{"formula": "ScTe5", "sg": "#63", "xc": "r²SCAN+D4", "atomic volume [A^3/atom]": 33.9}
{"formula": "RbNTeO3F4", "sg": "P-1", "xc": "HSE", "atomic volume [A^3/atom]": 17.5, "lab value": "RbNTeO3F4 (P1): volume 16.37 Å³/atom (diffraction)"}
{"formula": "Rb2Rh3Te6", "sg": "C2/m", "xc": "r²SCAN+rVV10", "atomic volume [A^3/atom]": 31.1}
{"formula": "Ti3AlC2", "sg": "P63/mmc", "xc": "r²SCAN+rVV10", "atomic volume [A^3/atom]": 12.6}